Simulation summary

Calculations on AlFeO4Zn (Imma) with r2SCAN+U yield a formation energy of -2.33 eV/atom.
With DFT (r2SCAN), we obtain for strontium orthoplumbate (Pbam) a formation energy of -2.27 eV/atom. Experimentally, Sr2PbO4 (Pbam) has a formation enthalpy of -1565 kJ/mol (powder, 298.15 K, isoperibol solution calorimetry in 6M HCl).
With DFT (r2SCAN), we obtain for calcium indate (Cmcm) a formation energy of -2.25 eV/atom.
Calculations on topaz (Al2F2O4Si) with DFT (r2SCAN) yield a formation energy of -3.43 eV/atom. In the lab, it shows a formation enthalpy of -3084.5 kJ/mol, or -3.5521 eV/atom (topaz, 298.15 K).
Calculations on Sr2SnS3F2 (Pnma) with DFT (r2SCAN) yield a formation energy of -2.43 eV/atom.
With DFT (r2SCAN), we obtain for B9MgN (R-3m) a formation energy of -0.43 eV/atom.
Calculations on CdO14P4V2 (P-1) with r2SCAN+U yield a formation energy of -2.46 eV/atom.
Calculations on HgCdSe2 (Cm) with r2SCAN+rVV10 yield a formation energy of -0.47 eV/atom.
Calculations on LiAlP2S6 (C2/c) with r2SCAN+rVV10 yield a formation energy of -0.77 eV/atom.
Calculations on AuPS4 (P-1) with r2SCAN+rVV10 yield a formation energy of -0.18 eV/atom.
With r2SCAN+U, we obtain for BaV3O8 (P-1) a formation energy of -2.61 eV/atom.
Calculations on BiMo2O10 (P21/m) with r2SCAN+rVV10 yield a formation energy of -1.48 eV/atom.
With DFT (r2SCAN), we obtain for Na2PtS2 (Cmc21) a formation energy of -1.03 eV/atom.
With r2SCAN+U, we obtain for CrCu2GaO4 (P-3m1) a formation energy of -1.67 eV/atom.
Calculations on Ni2GaO2(BO3) (Pbam) with r2SCAN+U yield a formation energy of -1.94 eV/atom.
With r2SCAN+U, we obtain for spinel cadmium ferrite a formation energy of -1.58 eV/atom. Experimentally, it has a formation enthalpy of -1065 kJ/mol (298 K).
With DFT (r2SCAN), we obtain for BeMgP4Si2 (I-4) a formation energy of -0.44 eV/atom.
With r2SCAN+rVV10, we obtain for arsenic oxytrifluoride (P1) a formation energy of -2.00 eV/atom.
With r2SCAN+rVV10, we obtain for arsenic triselenide (R-3m) a formation energy of -0.10 eV/atom. Measurements on As2Se3 (phase not stated) find a formation enthalpy of -102.6 kJ/mol, or -0.2127 eV/atom.
With DFT (r2SCAN), we obtain for YbB4 (P4/mbm) a formation energy of -0.58 eV/atom.
Calculations on gallium antimonide with r2SCAN+rVV10 yield a formation energy of -0.21 eV/atom. When GaSb (F-43m) is measured, the formation enthalpy is -44 kJ/mol (zincblende, 298 K).
Calculations on Cu3Se2Te2V (Cmm2) with DFT (r2SCAN) yield a formation energy of -0.44 eV/atom.
Calculations on Sr5Sn2P6 (Pbam) with r2SCAN+rVV10 yield a formation energy of -1.05 eV/atom.
With r2SCAN+U, we obtain for CrGe2LiO6 (C2/c) a formation energy of -2.10 eV/atom.